{"formula": "Cd5HgSe3Te3", "sg": "P3m1, #156", "case": "neutral point defect Vac_Te (site 3 of 3), 36 atoms per supercell", "xc": "r2SCAN meta-GGA", "theoretical widest gap in the density of states around EF [eV]": 0.380, "theoretical energy gap between occupied and unoccupied states [eV]": 0.380}
{"formula": "BaSrSi", "sg": "F-43m, #216", "xc": "MACE-MPA-0+D3(BJ) (machine-learned potential)", "lowest optical-branch frequency at the BZ center (negative for an imaginary mode) [cm-1]": 91.94}
{"formula": "yttrium disilicide (YSi2)", "sg": "Fddd, #70", "xc": "HISS", "mean atomic volume [Å³/atom]": 18.9, "experiment": "YSi2 (P6/mmm): volume 17.53 Å³/atom (diffraction)"}
{"formula": "Ta3Pt4", "sg": "I4/mmm", "case": "(110) surface, 9.5 Å film", "xc": "r2SCAN meta-GGA", "vacuum work function [eV]": 4.82}
{"formula": "RhCoNiAl3 (110)", "sg": "P4mm, #99", "case": "4.1-Å-thick slab", "xc": "r2SCAN meta-GGA", "net spin moment [Bohr magnetons per atom]": 0.18}
{"formula": "MgAlInTe4", "sg": "Ama2, #40", "xc": "WC", "orientationally averaged effective hole mass (harmonic average) [m0]": 0.389}
{"formula": "YbPt3 (111)", "sg": "Pm-3m, #221", "case": "9.3-Å-thick slab", "xc": "PET-OMat-S (machine-learned potential)", "surface energy [J/m²]": 1.45}
{"formula": "Mg2La3In", "sg": "C2/m, #12", "xc": "DFT-LDA", "density of states within about 0.4 eV of the Fermi energy [states/eV per atom]": 1.019}
{"formula": "CoCuSn2", "sg": "P-6m2, #187", "case": "neutral point defect Sn_Cu, 32-site supercell, all Δμ = 0 relative to the elemental phases", "xc": "AM05", "remark": "doubtful: it includes the strain energy of another functional's geometry", "formation enthalpy [eV]": 0.66}
{"formula": "RbAuSe", "sg": "Cmcm", "case": "(100) surface, 13.5 Å film", "xc": "DFT (PBEsol)", "VBM depth below vacuum [eV]": 4.41}
{"formula": "Ag4AlGaB2S8", "sg": "C2", "xc": "DFT (PBEsol)", "remark": "doubtful: it relaxed to a cell whose proportions differ from the given one's by over 8%", "mean atomic volume [Å³/atom]": 18.2}
{"formula": "LaAg8Te6", "sg": "R-3, #148", "case": "point defect Sb_Ag (7-fold site), 1-in-16 replacement", "xc": "mBEEF", "remark": "doubtful: it includes the strain energy of another functional's geometry", "substitution energy [eV]": 0.10}